Computed values

| Compound | Symmetry | System | observed | Theory | Remark | Maximum zone-center phonon frequency (no LO-TO splitting) [cm-1] |
|---|---|---|---|---|---|---|
| θ-TaN | P-6m2, #187 | (0001)-plane biaxial strain: -2.4% | - | PBEsol | without LO-TO splitting | 582 |
| B2NP | P3m1, #156 | uniaxial strain ε = +0.5% along [1-100] | - | LDA | without LO-TO splitting | 1010 |
| ZrTiPdSi3 | Amm2, #38 | - | - | PET-OMat-S (machine-learned potential) | without LO-TO splitting | 345 |
| InGaMgO4 | R3m, #160 | (0001)-plane biaxial strain: +3% | - | PBEsol | without LO-TO splitting | 645 |
| β-GaN | - | - | highest zone-centre phonon 552 cm⁻¹ | PBEsol | without LO-TO splitting | 537 |
| PbGeCSi | R3m, #160 | - | - | revPBE | without LO-TO splitting | 799 |
| alpha-PbO2 | Pbcn, #60 | (100)-plane biaxial strain: -1% | unstrained PbO2 (P42/mnm): highest zone-centre phonon 653 cm⁻¹ (Raman) | PBEsol | without LO-TO splitting | 601 |
| Sn2GeSi | P3m1, #156 | 3 GPa | - | PBE | without LO-TO splitting | 345 |
| IrPdSi2 | Pmn21, #31 | - | - | MACE-MPA-0 (machine-learned potential) | without LO-TO splitting | 376 |
| Mg2CdZnSe4 | Pm, #6 | - | - | PBEsol | without LO-TO splitting | 306 |
| PbLaNi2S6 | Fm-3m | - | - | PET-OMat-S (machine-learned potential) | without LO-TO splitting | 369 |
| ZrGeTe | P4/nmm, #129 | +2.4% axial strain along [001] at fixed cross-section | - | r2SCAN+rVV10 | without LO-TO splitting | 232 |
| ThCr2Si2-type YIr2Si2 | - | - | - | LDA | without LO-TO splitting | 506 |
| In2PAs | Pmn21 | - | - | GFN1-xTB (tight binding) | without LO-TO splitting | 338 |
| Y3Sc2InN6 | P3m1, #156 | - | - | PET-OMAD-S (machine-learned potential) | without LO-TO splitting | 598 |
| InHF2 | P4/mmm, #123 | (001)-plane biaxial strain: +3% | - | PBE | without LO-TO splitting | 1744 |